Simulation summary

Calculations on a (1 1 0)-oriented surface of Ba₈Pt₃Pd₂ (#12) (22.9 Å film) with HISS yield a mean density of states in a window of roughly ±0.2 eV centred on EF of 0.423 states/eV per atom.
Calculations on a (0 0 1)-oriented surface of ZrPtGe (#62) (15.3 Å film) with HSEsol yield a mean density of states in a window of roughly ±0.2 eV centred on EF of 0.245 states/eV per atom.
Calculations on a neutral vacancy on the Sc sublattice in Y₂ScGa₆ (#162) (54-atom cell) with PBEsol yield a mean density of states in a window of roughly ±0.4 eV centred on EF of 0.449 states/eV per atom.
Calculations on Pb on the Mg site in BaMg₂Ge₂ (#139) (1 in 10) with HSE06 yield a mean density of states in a window of roughly ±0.4 eV centred on EF of 0.304 states/eV per atom.
Calculations on La₃LuO₄Bi₄S₈ (#107) with mBEEF (remark: doubtful: it includes the strain energy of another functional's geometry) yield a mixing enthalpy with respect to P4/nmm LuOBiS₂ and P4/nmm LaOBiS₂ of 4.981 meV atom⁻¹.
Calculations on a (112̄0)-oriented surface of MgLaNi₂Ga₂ (#164) (8.4 Å film) with r2SCAN yield a γ_surf of 1.33 J/m².
Calculations on a neutral vacancy on the Al sublattice (site 1 of 5) in InAl₅P₄Sb₂ (#156) (48-atom cell, from the pure elements) with PET-OMAD-S (machine-learned potential) yield an E_f of 3.54 eV.
With HSE06, we obtain for a (1 0 0)-oriented surface of PtCu₃ (#139) (3.7 Å film) an electron work function of 4.76 eV.
Calculations on the (100) surface of La2NiGaSi2 (Imm2) (8.3 Å film) with PBEsol yield an electron work function of 3.41 eV.
With HSE06, we obtain for a (1 1 0)-oriented surface of RhPd₅ (#123) (7.7 Å film) (remark: doubtful: it includes the strain energy of another functional's geometry) a γ_surf of 1.68 J/m².
With LDA, we obtain for a neutral vacancy on the Ta sublattice in TaCuGe (#62) (24-atom cell, from the pure elements) (remark: doubtful: it includes the strain energy of another functional's geometry) an E_f of 1.92 eV.
Calculations on Ga on the Al site in Sc₃Pt₂Al (#12) (1 in 6) with PBEsol yield a ΔE_sub of -0.27 eV.
Calculations on Sb on the Si site (site 4 of 5) in MoSi₅C₆ (#156) (1 in 20) with r2SCAN yield a mean density of states in a window of roughly ±0.4 eV centred on EF of 0.206 states/eV per atom.
Calculations on Ge on the C site in Ag₂CO₃ (#11) (1 in 6) with LAK yield a theoretical widest DOS gap near the Fermi level EF of 0.727 eV and a theoretical E_LUMO − E_HOMO of 0.727 eV. When Ag2CO3 (P21/m) is measured, the optical gap is 2.36 eV (from a Tauc plot for an indirect gap, at an unstated temperature, by diffuse reflectance, on a powder).
Calculations on a (0001)-oriented surface of LaY₄ (#166) (14.4 Å film) with r²SCAN+SOC yield a mean density of states in a window of roughly ±0.2 eV centred on EF of 1.678 states/eV per atom.
With PBEsol, we obtain for InPd₄Bi₃ (#44) a formation energy of -0.34 eV/atom.
Calculations on a (112̄0)-oriented surface of LiBaInCl₆ (#149) (9.9 Å film) with r2SCAN yield a conduction band minimum below the vacuum level of 3.86 eV.
Calculations on a 2D form of BiScTe₃ (#160) (2 layers) with LDA+SOC (remark: doubtful) yield an IP of 5.27 eV.
With r²SCAN+SOC, we obtain for Ba3Pd2Cu2 (C2/m) a mean density of states in a window of roughly ±0.2 eV centred on EF of 0.362 states/eV per atom.
Calculations on Sc2ZrS (C2/m) with r2SCAN yield a bulk modulus B0 of 77 GPa.
With r2SCAN, we obtain for a (1 0 0)-oriented surface of BaPdO₃ (#12) (4.9 Å film) a γ_surf of 0.59 J/m².
With HSE06, we obtain for a neutral Au-on-Ag antisite defect in SrAu₂AgZn₂ (#164) (36-atom cell, from the pure elements) (remark: doubtful: it includes the strain energy of another functional's geometry) an E_f of -0.21 eV.
Calculations on Zn₆Se₅Te (#157) with PBEsol (remark: without LO-TO splitting) yield a highest phonon wavenumber at q = 0 (without LO–TO splitting) of 228 cm^-1.
Calculations on vanadium on the Pt site (site 2 of 2) in ordered HfPtSe₁.₅Te₂.₅ (#1) (1 in 4) with r²SCAN+rVV10 (remark: doubtful: two programs disagree under rVV10) yield a mean density of states in a window of roughly ±0.4 eV centred on EF of 0.259 states/eV per atom, a net spin magnetisation per cell of 1.272 Bohr magnetons and a largest single-site spin moment (m_max) of 1.670 Bohr magnetons.
Calculations on a (112̄0)-oriented surface of InMnVF₆ (#149) (5.5 Å film) with HISS yield an IP of 6.93 eV.
With MACE-MPA-0 (machine-learned potential), we obtain for Bi₃SbTe₆ (#11) a bulk modulus B0 of 17 GPa.
Calculations on the (111) surface of Cs2UBr6 (Fm-3m) (19.1 Å film) with r2SCAN (remark: doubtful: the run may have ended in a false, metastable or unconverged electronic or spin state) yield a conduction band minimum below the vacuum level of 3.74 eV.
With r²SCAN+SOC, we obtain for Cd on the Zn site in HfZnAl₂ (#123) (1 in 8) a mean density of states in a window of roughly ±0.4 eV centred on EF of 0.242 states/eV per atom.
With r2SCAN, we obtain for Sc on the Y site in YGaAl₆N₈ (#111) (1 in 4) a lattice parameter along the a axis of 4.490 Å, a c-axis lattice parameter of 8.962 Å, an average of the 4 shortest interatomic distances from the doping site of 2.057 Å and a ΔV_atom/V_atom of -0.826 %.
With SevenNet-0+D3(BJ) (machine-learned potential), we obtain for a (0 1 0)-oriented surface of K₂Ti₂O₅ (#12) (5.7 Å film) a γ_surf of 0.78 J/m².
With MS-PBEl, we obtain for B2 CoGa (#221) a mean density of states in a window of roughly ±0.4 eV centred on EF of 0.579 states/eV per atom.
Calculations on a neutral vacancy on the O sublattice in Y₉In₃O₂ (#164) (28-atom cell) with PBEsol yield a mean density of states in a window of roughly ±0.4 eV centred on EF of 0.862 states/eV per atom.